DFT results

Formula & Symmetry & System & lab value & Functional & Remark & Theoretical band gap [eV] \\
\hline
In$_{3}$Al$_{2}$P$_{2}$Sb$_{3}$ & R3m & - & - & r2SCAN50 & - & 2.4 \\
NbRu5Al4 & P4/mmm & - & - & HSEsol & - & 0.0 \\
rutile-type ZrO$_{2}$ & P4$_{2}$/mnm & - & ZrO2 (phase not stated): band gap = 5.8 eV (gate oxide) & DFT-PBEsol & - & 3.6 \\
C$_{4}$H$_{5}$BrClN$_{3}$ & P-1 & external pressure of 1.5 GPa & - & HSE06+D3(BJ) & - & 3.3 \\
KBa2BiO5 & Immm & -1.5% biaxial strain in the (010) plane, other dimensions held & - & DFT-HSE06 & - & 3.3 \\
Cs$_{3}$Ag$_{2}$I & P4/mmm & +3% [100] uniaxial strain & - & TASK & - & 1.8 \\
In$_{2}$Se & C2/m & (100) plane strained biaxially by +2.4%, remaining dimensions unchanged & - & DFT-PBEsol & - & 0.0 \\
C$_{4}$H$_{12}$Br$_{4}$FeAs & F-43m & external pressure of 2 GPa & - & GW (G0W0@HSE06) & - & 4.7 \\
TlYbSe$_{2}$ & P6$_{3}$/mmc & - & - & mTASK & 4f levels left out & 2.4 \\
MgCdCu$_{3}$Ga & P6$_{3}$mc & - & - & HSE12 & - & 0.0 \\
Co$_{3}$AgCu$_{4}$ & Cm & - & - & SOGGA & - & 0.0 \\
Ba2In5Al3 & P-4m2 & at 0.5 GPa & - & DFT-PBEsol & - & 0.0 \\
Zr$_{2}$Fe$_{8}$SiGe$_{3}$ & Amm2 & in the ferromagnetic phase & - & HISS & - & 0.0 \\
ScZrTaO$_{6}$ & P-31c & fixed ScTiTaO$_{6}$ cell & - & HLE17 & - & 3.7 \\
Sc$_{2}$S$_{3}$ & Fddd & +0.8% [001] uniaxial strain & Sc2S3 (Fddd): optical gap = 2.53 eV (at an unstated temperature, by diffuse reflectance, on a powder) & DFT-HSE06 & - & 2.0 \\
delta-TaNi$_{3}$ & - & - & - & HISS & - & 0.0 \\